{"compound": "PbTiF₆", "space_group": "Fm3̄m", "system": "uniaxially strained by -3% along [001]", "method": "DFT-PBEsol", "remark": "without LO-TO splitting", "highest Γ-point phonon frequency [cm⁻¹]": 645}
{"compound": "W2S", "space_group": "P4/nmm", "method": "BEEF-vdW", "remark": "without LO-TO splitting", "highest Γ-point phonon frequency [cm⁻¹]": 257}
{"compound": "delta-AuSn", "method": "DFT-PBEsol", "remark": "without LO-TO splitting", "highest Γ-point phonon frequency [cm⁻¹]": 163}
{"compound": "ordered CsCl₀.₂₅Br₀.₇₅", "space_group": "Pm3̄m", "method": "DFT (r2SCAN)", "remark": "without LO-TO splitting", "highest Γ-point phonon frequency [cm⁻¹]": 82}
{"compound": "BaLaGa₄", "space_group": "P6/mmm", "method": "PET-OMat-S (machine-learned potential)", "remark": "without LO-TO splitting", "highest Γ-point phonon frequency [cm⁻¹]": 211}
{"compound": "Sn3Ge2Si", "space_group": "P3m1", "method": "DFT-PBEsol", "remark": "without LO-TO splitting", "highest Γ-point phonon frequency [cm⁻¹]": 331}
{"compound": "cesium sodium iron chloride double perovskite", "space_group": "Fm3̄m", "system": "sheared by +2.25% between the [001] and [110] axes", "method": "hybrid DFT (HSE06)", "remark": "without LO-TO splitting", "highest Γ-point phonon frequency [cm⁻¹]": 286, "experiment": "unstrained Cs2NaFeCl6 (Fm-3m): highest zone-centre phonon 299.7 cm⁻¹ (single crystal, 110 K, polarised Raman scattering)"}
{"compound": "GaAl₂N₃", "space_group": "Imm2", "system": "under an applied pressure of 6 GPa", "method": "DFT (r2SCAN)", "remark": "without LO-TO splitting", "highest Γ-point phonon frequency [cm⁻¹]": 763}
{"compound": "TaPd", "space_group": "P4/nmm", "method": "EAM (force field)", "remark": "doubtful: it relaxed to a cell whose proportions differ from the given one's by over 8%; without LO-TO splitting", "highest Γ-point phonon frequency [cm⁻¹]": 163}
{"compound": "Ga2AsBi", "space_group": "I-42d", "system": "on the lattice of Al2AsBi", "method": "DFT (r2SCAN)", "remark": "without LO-TO splitting", "highest Γ-point phonon frequency [cm⁻¹]": 244}
{"compound": "Au2Cu2TiS4", "space_group": "I-42m", "method": "HISS", "remark": "without LO-TO splitting", "highest Γ-point phonon frequency [cm⁻¹]": 414}
{"compound": "HfTiSe2Te2", "space_group": "P-3m1", "method": "optB88-vdW", "remark": "without LO-TO splitting", "highest Γ-point phonon frequency [cm⁻¹]": 255}
{"compound": "Sc₆In₂O", "space_group": "Fm3̄m", "method": "PET-OMAD-S (machine-learned potential)", "remark": "without LO-TO splitting", "highest Γ-point phonon frequency [cm⁻¹]": 410}
{"compound": "TiRuCoGa", "space_group": "F4̄3m", "system": "under an applied pressure of 4 GPa", "method": "DFT (r2SCAN)", "remark": "without LO-TO splitting", "highest Γ-point phonon frequency [cm⁻¹]": 274}
{"compound": "trichromium silicide", "space_group": "Pm3̄n", "system": "-3.6% (001) biaxial strain, out-of-plane dimension fixed", "method": "DFT (r2SCAN)", "remark": "without LO-TO splitting", "highest Γ-point phonon frequency [cm⁻¹]": 502}
{"compound": "Ca₂H₂O₂ClBr", "space_group": "P3m1", "method": "DFT (r2SCAN)", "remark": "without LO-TO splitting", "highest Γ-point phonon frequency [cm⁻¹]": 3752}